DFT results

According to r²SCAN, tetragonal neodymium platinum silicide NdPtSi in I4_1md, No. 109 has a volume per atom of 21.3 Å^3/atom.
According to r²SCAN, orthorhombic lanthanum thorium nitride LaThN2 in Pmmn, No. 59 has a magnetic moment of 0.00 μB/atom.
According to HSE06, rhombohedral thallium indium fluoride TlInF6 in R-3, No. 148 has a calculated bandgap energy of 4.60 eV.
At the r²SCAN level, rhombohedral terbium zirconium nickel antimonide TbZrNi2Sb2 in R3m, No. 160 (remark: 4f moments left out) shows a magnetic moment of 0.00 μB/atom.
Measurements on MgSeO4 (phase not stated) find a formation enthalpy of -968.51 kJ/mol (298 K). At the r²SCAN level, MgSeO4 in I41/a shows a formation energy of -1.47 eV per atom.
According to our DFT code (PBE-D3), Ti in STF-type silica with 2 Ge has a magnitude of the H2O adsorption energy of 41.7 kJ mol⁻¹, a magnitude of the CH3CN adsorption energy of 64.3 kJ mol⁻¹ and a restricting pore diameter of 4.7 Å.
At the VASP (PBEsol with hybrid band edges) level, ZnTe, doped with 10^17 cm⁻³ P, grown at 400 °C with anion share 1 shows a log10 of the free hole concentration p in cm⁻³ of 16.96, an acceptor depth of 0.0447 eV, a base-10 logarithm of the compensating charge per cubic centimeter of 13.11 and a μ − μ_sat of 0.280 eV.
According to r²SCAN, tetragonal lanthanum palladium silicide LaPdSi3 in I4mm, No. 107 has a volume per atom of 18.4 Å^3/atom.
According to r²SCAN, rhombohedral magnesium zinc oxide MgZnO2 in R-3m, No. 166 has a magnetic moment of 0.00 μB/atom.
According to VASP (PBE), Zr-doped Cu (dilute limit, 300 °C) has a binding energy of the vacancy–solute complex of 0.335 eV, a solute relaxation volume of 12.9 Å3, a frequency prefactor of 4.64 THz and a base-10 logarithm of the solute diffusivity D in cm²/s of -14.89.
According to r²SCAN, TaWSi4 in Cmmm has a magnetic moment of 0.00 μB/atom.
According to r²SCAN, monoclinic Na2(NO3)I in P2/c, No. 13 has a magnetic moment of 0.00 μB/atom.
According to HSE06, monoclinic InTiSeBr5 in P2/m, No. 10 has a calculated min. direct gap of 2.33 eV.
At the r²SCAN level, rhombohedral BAs in R3m, No. 160 shows a formation energy of -0.10 eV per atom.
At the r²SCAN level, hexagonal copper iridium oxide CuIrO2 in P6_3/mmc, No. 194 shows a D_calc of 9.78 g/cm³, a formation energy with respect to competing phases of 179 meV/atom and an energy of cohesion of 4.74 eV per atom.
At the r2SCAN+rVV10 level, monoclinic HfAsS4 in Pm, No. 6 shows a magnetic moment of 0.00 μB/atom.
At the DFT code (PBEsol) level, MgO: MgO with 2 B and 1 H added, and 3 Mg removed, in charge state −2, structure eed5be shows a relative energy (starting structure = 0) of -0.02 eV.
At the PBEsol barriers and modes in the five-frequency model level, Tl-doped Cu (dilute limit, +0.4 GPa, 240 °C) (remark: positive pressure is hydrostatic tension) shows a base-10 logarithm of the solute diffusivity D in cm²/s of -19.29.
According to HSE06, Sr3SnSe4 in Pmm2 has a calculated min. direct gap of 2.17 eV.
According to vdW-DF3-opt2, InAsO3 in R-3 has a formation energy of -1.24 eV per atom.
In experiments on K2ZnF4 (I4/mmm), the volume is 15.42 Å³/atom (diffraction). At the r²SCAN level, orthorhombic potassium zinc fluoride K2ZnF4 in Pbam, No. 55 shows a volume per atom of 15.5 Å^3/atom.
According to optB86b-vdW, inverse perovskite La3InO has a D_calc of 7.10 g/cm³, a formation energy with respect to competing phases of -64 meV/atom and a total DOS at the Fermi energy of 0.57 per eV per atom.
At the r²SCAN level, trigonal Mg(BF4)2 in P-3m1, No. 164 shows a formation energy of -3.29 eV per atom.
At the r²SCAN level, V_O (q = 0) in triclinic Al4GeO2(AsO4)4 in P1, No. 1 (at the O-rich extreme) shows an energy of formation of 2.29 eV.